Simulation summary

Compound & Symmetry & System & Functional & Remark & Result & observed \\
\hline
Hf$_{3}$Zr$_{2}$MnGaSb$_{2}$ & Amm2, no. 38 & AFM, alternating (001) planes & PBEsol & - & V/N 20.5 Å^3/atom & - \\
NiCu3 & Pmm2 & - & OFR2 & - & D(E) averaged from about 0.2 eV below to about 0.2 eV above E$_{F}$ 0.577 states/eV per atom; ⟨v$_{F}$⟩ 4.431 10⁵ m/s & - \\
BaCdSbF & P4/nmm, no. 129 & - & SevenNet-0 (machine-learned potential) & - & ΔH$_{f}$ -1.80 eV atom⁻¹ & - \\
CaCu$_{4}$SbAs & Cmmm, no. 65 & under 3 GPa pressure & r2SCAN & - & maximum first-shell bond length around copper 2.855 Å; change in cell volume -3.081 % & - \\
ordered In$_{0.5}$Al$_{0.5}$Se & C2/c, no. 15 & - & r2SCAN & - & CBM effective mass 0.26 m_e & - \\
CH4N2Se & P-421m & +1% biaxial strain in the (001) plane & r2SCAN+D3(BJ) & - & V/N 14.0 Å^3/atom & - \\
Sc$_{2}$Ge$_{2}$Se$_{7}$ & C2/m, no. 12 & - & MACE-MPA-0 (machine-learned potential) & - & lowest optical phonon frequency at Γ (imaginary shown as negative) -122.2 cm⁻¹ & - \\
Cs2AuBi & Cmcm & +1.5% biaxial strain in the (100) plane & r2SCAN & - & V/N 45.8 Å^3/atom & - \\
Cd$_{8}$S$_{5}$Se$_{2}$Te & P3m1, no. 156 & - & Stillinger-Weber (force field) & - & lowest optical phonon frequency at Γ (imaginary shown as negative) 28.23 cm⁻¹ & - \\
Cd4Mg3ZnS2Te6 & Cm & +3% shear strain between [010] and [100] & vdW-DF-C09 & - & calculated band-gap energy 0.98 eV & - \\
Ag$_{2}$MnGeS$_{4}$ & I$\bar{4}$, no. 82 & ↑↑↓ & HSE06 & - & maximum atom-resolved spin moment 4.389 μ_B; relative total energy (ferromagnetic start = 0) -3.941 meV per Mn atom & - \\
Sc2Ag2Cu2MgIn & P-4m2 & - & PET-MAD-S 1.6 (machine-learned potential) & - & C$_{44}$ 50.89 GPa; VRH Poisson's ratio 0.340; longitudinal sound velocity v$_{l}$ (polycrystalline) 4.324 km/s; transverse wave speed c$_{T}$ in a polycrystalline solid 2.129 km/s; Debye characteristic temperature from elastic data 272.9 K & - \\
MnNi$_{3}$S$_{4}$ & P$\bar{4}$3m, no. 215 & - & PET-OMat-S (machine-learned potential) & - & longitudinal sound velocity v$_{l}$ (polycrystalline) 4.275 km/s; transverse wave speed c$_{T}$ in a polycrystalline solid 2.247 km/s; Debye characteristic temperature from elastic data 289.8 K & - \\
NiN$_{4}$H$_{6}$O$_{4}$ & C2/m, no. 12 & - & r2SCAN+rVV10 & - & b 8.658 Å; crystal density 2.287 g cm⁻³; mean NN distance 1.170 Å; conventional-cell β 99.86 deg; shortest Ni–neighbor distance in the first coordination shell 1.884 Å; maximum first-shell bond length around nickel 1.892 Å & - \\
Sb2CrO2S3 & I4/mmm & spins alternating (001) planes & HSE06 & - & D(E) averaged from about 0.4 eV below to about 0.4 eV above E$_{F}$ 0.254 states/eV per atom; maximum atom-resolved spin moment 2.888 μ_B & - \\
Gd2BiO2 & I4/mmm & - & HSE06 & - & maximum atom-resolved spin moment 6.847 μ_B & - \\
karrooite (MgTi2O5) & Cmcm & - & r2SCAN & doubtful & CBM effective mass 1.89 m_e & - \\
Fe$_{3}$B & I$\bar{4}$2m, no. 121 & biaxially strained by -3.6% in the (100) plane, cell otherwise fixed & HISS & - & D(E) averaged from about 0.4 eV below to about 0.4 eV above E$_{F}$ 0.251 states/eV per atom; spin polarization near the Fermi level -22.72 %; maximum atom-resolved spin moment 2.867 μ_B & - \\
Y2Zn2Cd & P4/mbm & - & PBEsol & - & lowest optical phonon frequency at Γ (imaginary shown as negative) 72.24 cm⁻¹ & - \\
YZnGa & Imm2, no. 44 & uniaxial strain ε = -2% along [001] & PBEsol & - & V/N 19.1 Å^3/atom & - \\
Xe & Fm$\bar{3}$m, no. 225 & under 4 GPa pressure & PBEsol+D3 & - & hole eff. mass (directional harmonic avg.) 0.727 m_e & - \\
Ga2Se2Te & I41md & +1% biaxial strain in the (100) plane, other dimensions held & HSE06 & - & calculated lowest direct bandgap 2.584 eV; hole eff. mass (directional harmonic avg.) 0.518 m_e; E(ε) − E(0) 0.784 meV/atom; mean biaxial stress (tension positive) 0.552 GPa & - \\
Pd$_{2}$Ag$_{2}$Sn$_{3}$ & Amm2, no. 38 & - & r2SCAN & - & D(E) averaged from about 0.2 eV below to about 0.2 eV above E$_{F}$ 0.380 states/eV per atom & - \\
TiNAt & Pmmn, no. 59 & - & rev-vdW-DF2 & - & V/N 21.9 Å^3/atom & - \\
TlIBr$_{6}$ & P$\bar{1}$, no. 2 & in the unit cell of KIBr$_{6}$ & RS-DDH & - & calculated lowest direct bandgap 3.086 eV & - \\
NaH$_{3}$NBr & P2$_{1}$, no. 4 & - & HSE06 & - & calculated band-gap energy 5.33 eV & - \\
Nb4WMo3 & I4/mmm & I4/mmm order with 50% unlike pairs & PET-MAD-S 1.6 (machine-learned potential) & - & V/N 16.9 Å^3/atom & - \\
KAlSe$_{2}$O$_{8}$ & P$\bar{3}$m1, no. 164 & under 8 GPa pressure & GLLB-SC & - & CBM effective mass 0.57 m_e & - \\
CuGaTeS & Cc & +2% biaxial strain in the (001) plane & PBEsol & - & V/N 22.5 Å^3/atom & - \\
Rb$_{4}$KNaLi$_{2}$Te$_{4}$ & I$\bar{4}$2m, no. 121 & - & PET-OMat-S (machine-learned potential) & - & V/N 38.1 Å^3/atom & - \\
SnO & I4/m, no. 87 & biaxial ε$_{∥}$ = +2.4%, (100) plane & rev-vdW-DF2 & - & V/N 22.3 Å^3/atom & unstrained SnO (P4/nmm): volume = 17.46 Å³/atom (diffraction) \\
Be$_{2}$Zn$_{3}$Se$_{2}$Te$_{3}$ & R3m, no. 160 & - & PBEsol & - & calculated lowest direct bandgap 1.121 eV & - \\